At the LDA level, hexagonal Ga2Hf (space group P6/mmm) shows a formation energy from the elements of -0.37 eV/atom.
According to evGW0@PBEsol, monoclinic Ta2ScLaO8 (space group C2) ((100) in-plane biaxial strain of -2%) has a computed energy gap of 5.97 eV.
According to rVV10, orthorhombic SiS2 (under uniaxial strain of +3% in the [100] direction) (remark: doubtful: it relaxed to a cell whose proportions differ from the given one's by over 8%) has a lowest zone-center optical phonon frequency (negative if imaginary) of 75.45 cm⁻¹.
At the HSEsol level, SrYAg2 (space group P4/mmm) (on the lattice of SrCaAg2) (remark: doubtful: the average over energy may be far from the value at the Fermi level itself, and can even change the other way) shows a density of states within about 0.2 eV of the Fermi energy of 0.688 states/eV per atom.
At the GGA-PBEsol level, monoclinic ZrHfMg2N4 (space group P2/m) shows a volume per atom of 11.2 A^3/atom.
At the r2SCAN+D4 level, tetragonal CdCu2O4 (space group I41/amd) shows a volume per atom of 12.0 A^3/atom.
According to r²SCAN, tetragonal AgCoTi4 (space group P4/mmm) has a unit cell dimension a of 2.968 Å, a c of 10.73 Å, a density of 6.292 g/cm³ and a mean distance to the closest neighbouring atom of 2.708 Å.
According to PET-OMat-S (machine-learned potential), rocksalt SrO (space group Fm-3m) ((001) in-plane biaxial strain of +1.6%) has a volume per atom of 18.0 A^3/atom. Measurements on unstrained SrO (Fm-3m) find a volume of 14.99 Å³/atom (diffraction).
According to mTASK, TeP2O6F2 (space group P-3) (-1% biaxial strain in the (0001) plane) has a computed minimum direct band gap of 5.313 eV.
According to GGA-PBEsol, rhombohedral SnCdMg2S4 (space group R3m) has an elastic Debye temperature θD of 360.7 K.
At the PET-OMAD-S (machine-learned potential) level, tetragonal RuTa (space group P4/nmm) shows a volume per atom of 15.7 A^3/atom. In experiments on RuTa (P4/mmm), the volume is 15.79 Å³/atom (diffraction).
According to r2SCAN+rVV10, monoclinic AsSb3Se4Te2 (space group Pm) (remark: doubtful: the gap is so narrow that the bands may be inverted) has an electron effective mass m* of 0.15 m0.
According to LDA, orthorhombic MgGe2O5 (space group Cmcm) has a volume per atom of 10.4 A^3/atom.
According to SevenNet-l3i5 (machine-learned potential), cubic GaBeB (space group F-43m) (remark: without LO-TO splitting) has a highest phonon wavenumber at q = 0 (without LO–TO splitting) of 471 cm⁻¹.
At the MACE-MPA-0 (machine-learned potential) level, tetragonal Ag3NbMg2 (space group P4/mmm) shows a lowest zone-center optical phonon frequency (negative if imaginary) of 59.64 cm⁻¹.
According to GGA-PBEsol, rhombohedral ordered Cd0.5Hg0.5Te (space group R3m) (remark: without LO-TO splitting) has a highest phonon wavenumber at q = 0 (without LO–TO splitting) of 149 cm⁻¹.
According to PBEsol+SOC, V4Fe3Co3Al2 (space group I4/mmm) has a total magnetic moment per atom of 0.34 μB per atom.
At the r²SCAN level, rhombohedral NiCu2Ba (space group R3m) shows a volume per atom of 20.5 A^3/atom.
According to WC, trigonal AlIr (space group P3m1) (lattice fixed to that of NiAl) has a density of states within about 0.2 eV of the Fermi energy of 0.548 states/eV per atom.
According to AM05, tetragonal CdCa4Ba (space group P4/mmm) ((001) in-plane biaxial strain of +1.5%) (remark: without LO-TO splitting) has a highest phonon wavenumber at q = 0 (without LO–TO splitting) of 179 cm⁻¹.
According to r²SCAN, tetragonal PbCaO2S (space group P4mm) (lattice fixed to that of CaSnO2S) has a mean distance to the closest neighbouring atom of 2.225 Å and an average Pb-site bond length (4 nearest neighbors) of 2.130 Å.
According to WC, RuGa2 (space group Fddd) (remark: doubtful: the gap is so narrow that the bands may be crossed or inverted) has a computed energy gap of 0.13 eV. In experiments on it, the optical gap is 0.85 eV (298 K).
According to GGA-PBEsol, trigonal Bi2SnZnK2 (space group P3m1) has a volume per atom of 37.4 A^3/atom.
At the PET-MAD-S 1.6 (machine-learned potential) level, trigonal ScInNa2S4 (space group P-3m1) (remark: without LO-TO splitting) shows a highest phonon wavenumber at q = 0 (without LO–TO splitting) of 360 cm⁻¹.